Within r²SCAN, Al substituting for Si (site 3 of 3) in Co2Ni3Si10 (space group I4/mmm) (2.5% Al) is found to have a density of states within about 0.4 eV of the Fermi energy of 0.162 states/eV per atom. The (10-10) surface of Sc4Au3Sn (space group R-3m) (6.9 Å film) was studied in HSE06 (remark: doubtful: it includes the strain energy of another functional's geometry), where its surface energy equals 1.26 J/m². The (11-20) surface of Ta2Nb2CN (space group P3m1) (6.2 Å film) was studied in PET-MAD-S 1.6 (machine-learned potential), where its surface energy equals 3.23 J/m². an InGa$_2$AlS$_6$(001) slab (space group C2/c, No. 15) (6.2 Å slab) was studied in HSE06, where its mean NN distance equals 2.271 angstrom, its extent of the slab's atomic coordinates along the surface normal equals 5.801 angstrom and its shortest interatomic distance d$_{min}$ equals 2.225 angstrom. GaAl$_3$N$_4$ (space group R3m, No. 160) was studied in mBJ, where its theoretical maximum gap around the Fermi energy equals 4.047 eV and its theoretical E$_{LUMO}$ − E$_{HOMO}$ equals 4.047 eV. Measurements on Al0.75Ga0.25N (alloy, wurtzite, P63mc) find a band gap of 5.25 eV (film, 300 K, deep-UV photoluminescence). tetragonal Rh$_{2}$NdP$_{2}$ (space group P4/nmm) was studied in PET-OMat-S (machine-learned potential), where its volume equals 16.7 Å³ per atom. Within PBEsol, Ba3Sn2BiO9 (space group P-3m1) is found to have a density of states within about 0.4 eV of the Fermi energy of 0.085 states/eV per atom. Within r²SCAN, a Mn$_3$Pt$_2$Ni$_5$(110) slab (space group Pmmm, No. 47) (8.4 Å slab) is found to have an electron work function of 4.74 eV. Within HSE06, La$_4$Bi$_2$AsN$_2$ (space group C2/m, No. 12) is found to have a density of states within about 0.4 eV of the Fermi energy of 0.252 states/eV per atom. a RhNi$_2$Al$_3$(110) slab (space group P4/mmm, No. 123) (12.3 Å slab) was studied in HISS (remark: doubtful: it includes the strain energy of another functional's geometry), where its surface energy equals 1.98 J/m². Zr$_2$NiCu$_3$Si$_4$ (space group P$\bar{4}$m2, No. 115) was studied in HSE12s, where its density of states within about 0.4 eV of the Fermi energy equals 0.198 states/eV per atom. Within r²SCAN+rVV10, a Fe atom occupying an In lattice site in antiperovskite Ti$_3$InN (1/8 substitution) (remark: doubtful: the moment doesn't fit the electron count, so bands are partly filled on this k-mesh) is found to have a cell spin magnetic moment of 5.145 Bohr magnetons and a maximum atom-resolved spin moment of 2.743 Bohr magnetons. Within PBEsol, a P atom occupying a Sb lattice site (next to 4 Ga) in InGa$_4$As$_2$Sb$_3$ (space group Cm, No. 8) (1/9 substitution) is found to have a substitutional energy of -0.33 eV. Neutral antisite Hf on the Zn sublattice (site 3 of 4) in HfZr$_2$NbZn$_8$ (space group Cm, No. 8) (relative to the pure elements, supercell of 36 atoms) was studied in r²SCAN+rVV10, where its formation energy E$_f$ equals 0.88 eV. MgSc$_2$In (space group Pmmm, No. 47) was studied in SG4 (remark: doubtful: it includes the strain energy of another functional's geometry), where its heat of formation equals -0.29 eV/atom. Within PBEsol, LiAgSc2Se4 (space group I-4) is found to have a heat of formation of -1.15 eV/atom. Within PBEsol, ScTaO$_4$ (space group I4$_1$/a, No. 88) (remark: doubtful: the cell is unstable against strain in DFT) is found to have a single-crystal elastic constant C11 of 336.9 GPa, a single-crystal elastic constant C12 of 158.7 GPa, a single-crystal elastic constant C13 of 65.00 GPa, a single-crystal elastic constant C33 of 256.6 GPa and a single-crystal elastic constant C44 of 8.86 GPa. Mg3BeC2 (space group Pn-3m) was studied in r²SCAN, where its heat of formation equals 0.25 eV/atom. ScAu2Zn (space group Fm-3m) was studied in LDA, where its density of states within about 0.4 eV of the Fermi energy equals 0.473 states/eV per atom. Within HSE06, a (100) thin film of SrIr$_2$Si$_2$ (film thickness ~8 Å, plane indexed on the ordered lattice) is found to have an electron work function of 3.71 eV. Within r²SCAN+rVV10, Co$_3$Cu (space group R$\bar{3}$m, No. 166) (remark: doubtful: it includes the strain energy of another functional's geometry) is found to have a heat of formation of 0.05 eV/atom. An Er atom occupying a Sn lattice site in chalcopyrite CdSnP$_2$ (space group I$\bar{4}$2d, No. 122) (1/8 substitution) was studied in PBEsol, where its lattice parameter along the a axis equals 5.854 angstrom, its lattice parameter c equals 11.81 angstrom, its avg. dopant–NN distance (4 neighbors) equals 2.667 angstrom and its ΔV$_{atom}$/V$_{atom}$ equals 1.005 %. Mg substituting for Si in Co3Si (space group P63/mmc) (1 in 6) was studied in PBEsol, where its substitutional energy equals 2.89 eV. Neutral antisite Pd on the Sc sublattice (site 2 of 2) in Sc$_3$Pd$_{12}$Sb (space group P4/mmm, No. 123) (relative to the pure elements, supercell of 32 atoms) was studied in r²SCAN, where its formation energy E$_f$ equals 3.44 eV. Within r²SCAN, ScIn$_3$Si$_4$O$_{14}$ (space group R$\bar{3}$m, No. 166) is found to have a θ$_D$^el of 719.8 K. Within LDA, a Si atom occupying a Ga lattice site in Mg$_2$RhGa (space group P6$_3$/mmc, No. 194) (1/8 substitution) (remark: doubtful: it includes the strain energy of another functional's geometry) is found to have a substitutional energy of -0.41 eV. A neutral Si-site vacancy (3-fold site) in Si$_5$C$_3$ (space group I$\bar{4}$2m, No. 121) (supercell size: 40 atoms, chemical potential limit: C-rich) was studied in HSE06 (remark: doubtful: it includes the strain energy of another functional's geometry), where its formation energy E$_f$ equals 2.98 eV. Within LDA, NbN (space group P$\bar{6}$2m, No. 189) is found to have a density of states within about 0.4 eV of the Fermi energy of 0.171 states/eV per atom. Within optB88-vdW, a Sc$_2$Ta$_3$C$_4$(001) slab (space group C2/m, No. 12) (6.9 Å slab) (remark: doubtful: it includes the strain energy of another functional's geometry) is found to have a surface energy of 1.90 J/m². BaSr$_3$Au$_4$Sn$_2$ (space group C2, No. 5) was studied in r²SCAN, where its ρ$_{calc}$ equals 8.377 g/cm³, its mean NN distance equals 3.023 angstrom, its lattice parameter along the a axis equals 8.000 angstrom, its b-axis length equals 9.260 angstrom, its lattice parameter c equals 8.004 angstrom and its conventional-cell β equals 107.6 deg. Within HSE06, a neutral Hf vacancy in HfZr5N3 (space group Cmmm) (36-atom cell) is found to have a density of states within about 0.4 eV of the Fermi energy of 0.428 states/eV per atom. A neutral Pd-site vacancy (next to 4 La and 8 Pd) in LaPd$_6$Bi (space group P4/mmm, No. 123) (relative to the pure elements, supercell of 32 atoms) was studied in optB88-vdW (remark: doubtful: it includes the strain energy of another functional's geometry), where its formation energy E$_f$ equals 1.26 eV.